First-principles data

With vdW-DF2, we obtain for beta-GaS (P63/mmc) a cell length a of 3.750 angstrom and a length of lattice vector c of 16.019 angstrom. Experiment gives it a = 3.59, c = 15.49 Å (hexagonal, layered).

With LAK, we obtain for chalcopyrite CuInSe2 (I-42d) (on the r2SCAN structure) a theoretical minimum vertical gap between the valence and conduction bands of 0.33 eV. In experiments on CuInSe2 (I-42d), the band gap is 1.02 eV (chalcopyrite, approximate).

Calculations on TiN (titanium nitride) with PET-MAD (a learned potential that was trained on r²SCAN), at its own relaxed structure and not DFT's yield a ΔH<sub>f</sub> of -1.96 eV atom⁻¹. In experiments on it, the formation enthalpy is -80.5 kcal/mol (face-centred cubic).

Calculations on Cs2W3O9(TeO3) (P63) with PBE0 yield a G (polycrystalline average) of 25.7 GPa, an isotropic Young's modulus of 66.0 GPa, a Poisson's ratio (polycrystalline average) of 0.285, an elastic modulus C<sub>11</sub> of 150 GPa, an elastic modulus C<sub>12</sub> of 64.6 GPa and an elastic modulus C<sub>13</sub> of 25.0 GPa.

With G0W0 from r²SCAN, we obtain for TlBiTe<sub>2</sub> (thallium bismuth telluride) (R-3m, No. 166) (on the r2SCAN+rVV10 structure) a theoretical E<sub>gap</sub> of 0.79 eV.

With RPBE, we obtain for LaB<sub>4</sub> (lanthanum tetraboride) (P4/mbm, No. 127) a cell length a of 7.354 angstrom and a length of lattice vector c of 4.208 angstrom. Measurements on it find a = 7.324, c = 4.181 Å (diffraction).

Calculations on rock-salt NaBr (Fm-3m) with r²SCAN0 yield a Θ<sub>D</sub> of 227 K. Measurements on it find a Debye temperature of 224 K (NaCl structure, from elastic constants, near 0 K).

With PBEsol, we obtain for Ga<sub>4</sub>SnSe<sub>7</sub> (Pc, No. 7) a cell length a of 7.572 angstrom, a cell parameter along the b axis of 6.669 angstrom, a length of lattice vector c of 13.039 angstrom and an interaxial angle β of 107.02 degrees. Experimentally, Ga4SnSe7 (Pc) has a = 7.577, b = 6.666, c = 13.023 Å (293 K, X-ray diffraction, on the paper's own axes).

With r²SCAN0, we obtain for GdAgGe (P-62m) (remark: in its own antiferromagnetic order) a magnetization M of 0.00 μB/atom.

With LC-ωPBE, we obtain for CaTa4O11 (P6322) (on the r2SCAN structure) a theoretical E<sub>gap</sub> of 10.62 eV. Experimentally, it has a band gap of 4.4 eV (powder).

Calculations on CaI<sub>2</sub> (calcium iodide) (P-3m1, No. 164) with LAK yield a V/N of 42.2 A^3/atom.

With vdW-DF-cx, we obtain for sillenite-type Bi<sub>12</sub>TiO<sub>20</sub> a theoretical minimum vertical gap between the valence and conduction bands of 2.68 eV.

With PBE0, we obtain for BaLa<sub>2</sub>In<sub>2</sub>Se<sub>7</sub> (Pbam, No. 55) (on the r2SCAN+rVV10 structure) a theoretical E<sub>gap</sub> of 2.16 eV.

Calculations on Cr2O3 (R-3c) with r²SCAN+D3 (remark: without LO-TO splitting) yield a maximum zone-center phonon frequency (no LO-TO splitting) of 679 cm^-1.

With rev-vdW-DF2, we obtain for B20 iron germanide (P2<sub>1</sub>3, No. 198) a magnetization M of 0.52 μB/atom. Experiment gives it a saturation moment per atom of 0.5 μB (cubic B20).

Calculations on cristobalite-type boron phosphate (I-4, No. 82) with r²SCAN+D3 yield a low-frequency dielectric constant of 4.8.